DFT (r2SCAN) predicts that rhombohedral Y3O2 in R-3m, No. 166 has a volume of 18 Å³ per atom.
DFT (PBEsol) gives In3Ga4P6As in Cm (-2.25% biaxial strain in the (100) plane) a volume of 22 Å³ per atom.
DFT (PBEsol) predicts that monoclinic WPS5 in C2/c, No. 15 has a volume of 21 Å³ per atom.
DFT (r2SCAN) predicts that rhombohedral CdK2Cs2AsP in R-3m, No. 166 (R-3m order with 0% unlike pairs) has a volume of 42 Å³ per atom.
DFT (r2SCAN) gives orthorhombic PbHf3 in Cmcm, No. 63 a volume of 22 Å³ per atom.
PET-MAD-S 1.6 (machine-learned potential) predicts that monoclinic CdLiCsSe2 in P2/c, No. 13 has a volume of 29 Å³ per atom.
MACE-MPA-0 (machine-learned potential) predicts that rhombohedral Zn2CdMgO4 in R3m, No. 160 (-2% uniaxial strain along [0001]) has a volume of 13 Å³ per atom.
WC predicts that AlS in I4/mmm has a volume of 17 Å³ per atom.
N12 gives tetragonal Sn4CdSe5 in I4/m, No. 87 (at 3 GPa) a volume of 25 Å³ per atom.
MACE-MPA-0 (machine-learned potential) gives orthorhombic In2Sc2YN5 in Imm2, No. 44 a volume of 13 Å³ per atom.
rev-vdW-DF2 predicts that orthorhombic VH4 in Cccm, No. 66 has a volume of 5 Å³ per atom.
DFT (r2SCAN) gives orthorhombic Al4OsLa in Pmma, No. 51 (+2.4% biaxial strain in the (010) plane) a volume of 20 Å³ per atom.
BEEF-vdW predicts that hexagonal CuCsSe in P6_3/mmc, No. 194 has a volume of 30 Å³ per atom.
HSE06+D3(BJ) predicts that triclinic C6H8Al2O4 in P-1, No. 2 (at 4.5 GPa) has a volume of 8 Å³ per atom.
DFT (r2SCAN) gives cubic URb2Br6 in Fm-3m, No. 225 (+3% biaxial strain in the (001) plane) a volume of 38 Å³ per atom.
DFT (PBEsol) gives MgCd6Se5Te2 in R3m a volume of 30 Å³ per atom.
rev-vdW-DF2 gives trigonal PtSnHfTe6 in P3m1, No. 156 a volume of 29 Å³ per atom.
PET-OMat-S (machine-learned potential) predicts that tetragonal Ag3Cr in I4/mmm, No. 139 has a volume of 17 Å³ per atom.
DFT (r2SCAN) gives trigonal In5BP3Sb3 in P3m1, No. 156 a volume of 28 Å³ per atom.
optPBE-vdW gives monoclinic ZrHfSeS5 in Pm, No. 6 a volume of 22 Å³ per atom.
DFT (PBEsol) gives Ti4CuAl in P4/mmm (-0.75% biaxial strain in the (110) plane) a volume of 15 Å³ per atom.
hybrid DFT (HSE06) predicts that Na2ZnSiSe4 in I-4 (at 2 GPa) has a volume of 24 Å³ per atom.
DFT (r2SCAN) predicts that SnGeSi4N8 in Pm has a volume of 12 Å³ per atom.
revTPSS predicts that 4H-Ag in P63/mmc (-2% uniaxial strain along [0001]) has a volume of 17 Å³ per atom. Experimentally, unstrained Ag (P63/mmc) has a volume of 18.04 Å³/atom (diffraction).
MACE-MPA-0 (machine-learned potential) gives tetragonal Ag2Ta3 in I4/mmm, No. 139 a volume of 18 Å³ per atom.
PET-MAD-S 1.6 (machine-learned potential) gives tetragonal Bi2BaN2 in I4/mmm, No. 139 a volume of 23 Å³ per atom.
DFT (r2SCAN) gives Ba3SrTa2O9 in P63/m (+0.8% biaxial strain in the (0001) plane) a volume of 17 Å³ per atom. In the lab, unstrained Ba3SrTa2O9 (P63/m) shows a volume of 16.35 Å³/atom (diffraction).
HSE06+D3(BJ) gives orthorhombic SnVW2S8 in Imm2, No. 44 (-0.75% biaxial strain in the (010) plane) a volume of 18 Å³ per atom.
DFT (r2SCAN) predicts that cubic TaYNiSrO6 in F-43m, No. 216 has a volume of 12 Å³ per atom.
rev-vdW-DF2 gives orthorhombic C2N2Te2 in P2_12_12_1, No. 19 (at 1 GPa) a volume of 22 Å³ per atom.
DFT (LDA) gives trigonal ordered Si0.5Sn0.5 in P3m1, No. 156 a volume of 26 Å³ per atom.
DFT (PBEsol) gives cubic Y3SiN in Pm-3m, No. 221 a volume of 20 Å³ per atom.